Calculated properties

| Compound | Symmetry | Case | Theory | Remark | Result | measured |
|---|---|---|---|---|---|---|
| ordered Mg0.75Hg0.25Se | Pmn21 | substitutional Au on the Hg site (AuHg), 1 in every 4 substituted | r2SCAN+D3(BJ)-ATM | - | theoretical width of the largest electronic gap close to EF 1.613 eV; theoretical gap between the highest occupied and lowest unoccupied levels 0.170 eV | - |
| wurtz-stannite FeCu2SiS4 | - | substitutional In on the Si site (InSi), 1 in every 4 substituted | HSE06 | - | theoretical width of the largest electronic gap close to EF 1.820 eV; theoretical gap between the highest occupied and lowest unoccupied levels 0.000 eV; M_tot per cell 15 μB; maximum local spin moment 3.502 μB | - |
| CaHfGeO5 | C2/c | Cl substituting for O (site 1 of 3), 1 in 20 | HSE06 | - | theoretical width of the largest electronic gap close to EF 4.814 eV; theoretical gap between the highest occupied and lowest unoccupied levels 0.000 eV | - |
| silver bismuth tungstate | C2/m | neutral Ag self-interstitial (Ag_i), calculated in a cell of 24 atoms | PBEsol | - | theoretical width of the largest electronic gap close to EF 2.118 eV; theoretical gap between the highest occupied and lowest unoccupied levels 0.000 eV | - |
| cassiterite (stannic oxide) | - | substitutional Zr on the Sn site (ZrSn), 1 in every 16 substituted | DD-r2SCANH | - | theoretical width of the largest electronic gap close to EF 4.297 eV; theoretical gap between the highest occupied and lowest unoccupied levels 4.297 eV | SnO2 (P42/mnm): band gap = 3.5 eV (n-type electrode) |
| GaYI4 | C2/m | - | RS-DDH | - | theoretical width of the largest electronic gap close to EF 2.256 eV; theoretical gap between the highest occupied and lowest unoccupied levels 2.256 eV | - |
| Hg3BeTe4 | P-43m | substitutional Ga on the Hg site (GaHg), 1 in every 12 substituted | HSE06 | - | theoretical width of the largest electronic gap close to EF 0.737 eV; theoretical gap between the highest occupied and lowest unoccupied levels 0.000 eV | - |
| AlIn2P2As | Cm | neutral Al vacancy (VAl) (next to 1 As and 3 P), calculated in a cell of 36 atoms | r2SCAN | - | theoretical width of the largest electronic gap close to EF 0.360 eV; theoretical gap between the highest occupied and lowest unoccupied levels 0.103 eV | - |
| copper(III) fluoride | - | substitutional Br on the F site (BrF) in a sheet, 1 in every 24 substituted | r2SCAN | - | theoretical width of the largest electronic gap close to EF 0.837 eV | - |
| A-type yttria | - | substitutional Nb on the Y site (NbY), 1 in every 18 substituted | DD-RSH-CAM | doubtful | theoretical width of the largest electronic gap close to EF 3.797 eV | undoped Y2O3 (Ia-3): band gap = 5.6 eV (approximate) |
| SrLa2ZrO6 | R3 | - | HSE06 | - | theoretical width of the largest electronic gap close to EF 5.721 eV; theoretical gap between the highest occupied and lowest unoccupied levels 5.721 eV | - |
| Zn5CdTe6 | R3 | substitutional Ag on the Zn site (AgZn) (site 3 of 3), 1 in every 20 substituted | PBEsol | - | theoretical width of the largest electronic gap close to EF 0.991 eV; theoretical gap between the highest occupied and lowest unoccupied levels 0.000 eV | - |
| β-barium orthotitanate | - | substitutional Cs on the Ba site (CsBa) (6-fold site), 1 in every 8 substituted | r2SCAN | - | theoretical width of the largest electronic gap close to EF 3.826 eV; theoretical gap between the highest occupied and lowest unoccupied levels 0.794 eV | - |
| MnCu2SiS4 | I-42m | substitutional In on the Si site (InSi), 1 in every 5 substituted | HSE06 | - | theoretical width of the largest electronic gap close to EF 2.166 eV; theoretical gap between the highest occupied and lowest unoccupied levels 0.000 eV; M_tot per cell 24 μB; maximum local spin moment 4.472 μB | - |
| chalcopyrite ZnSiSb2 | - | - | HSE06 | - | theoretical width of the largest electronic gap close to EF 1.220 eV; theoretical gap between the highest occupied and lowest unoccupied levels 1.220 eV | - |
| ordered W0.5Mo0.5S1.5Se0.5 | Cm | neutral Se-on-S antisite defect (SeS) (site 2 of 3), calculated in a cell of 36 atoms | HSE06+D3(BJ) | - | theoretical width of the largest electronic gap close to EF 1.358 eV; theoretical gap between the highest occupied and lowest unoccupied levels 1.358 eV | - |
| VCa2N3 | Cmc21 | neutral N vacancy (Vac_N) (5-fold site), calculated in a cell of 36 atoms | HSE06 | doubtful | theoretical width of the largest electronic gap close to EF 1.661 eV | - |
| orthorhombic magnesium silicon nitride | - | - | DSH | - | theoretical width of the largest electronic gap close to EF 6.464 eV; theoretical gap between the highest occupied and lowest unoccupied levels 6.464 eV | band gap = 5.6 eV (wurtzite-type superstructure, orthorhombic, powder, X-ray absorption and emission spectroscopy) |
| AgCs2F5 | P4/mmm | neutral F vacancy (VF) (5-fold site), calculated in a cell of 32 atoms | HSE06 | - | theoretical width of the largest electronic gap close to EF 2.582 eV; theoretical gap between the highest occupied and lowest unoccupied levels 1.492 eV; M_tot per cell 1 μB; maximum local spin moment 0.594 μB | - |
| Pb7STe6 | P-1 | neutral Pb vacancy (VPb) (site 2 of 4), calculated in a cell of 28 atoms | r2SCAN | - | theoretical width of the largest electronic gap close to EF 1.001 eV; theoretical gap between the highest occupied and lowest unoccupied levels 0.000 eV | - |
| CsPS3 | Immm | - | r2SCAN | - | theoretical width of the largest electronic gap close to EF 2.223 eV; theoretical gap between the highest occupied and lowest unoccupied levels 2.223 eV | - |
| Al2InAs3 | Cmc21 | neutral Al-on-As antisite defect (AlAs) (next to 2 Al and 2 In), calculated in a cell of 36 atoms | PBEsol | - | theoretical width of the largest electronic gap close to EF 0.501 eV; theoretical gap between the highest occupied and lowest unoccupied levels 0.000 eV | - |
| orthorhombic LaGaO3 | Pnma | - | HISS | - | theoretical width of the largest electronic gap close to EF 6.656 eV; theoretical gap between the highest occupied and lowest unoccupied levels 6.656 eV | band gap = 4.4 eV (orthorhombic perovskite) |
| HfTeSe4 | - | substitutional S on the Se site (SSe) (next to 2 Hf and 1 Te) in a sheet, 1 in every 24 substituted | HSE06 | - | theoretical width of the largest electronic gap close to EF 1.533 eV; theoretical gap between the highest occupied and lowest unoccupied levels 1.533 eV | - |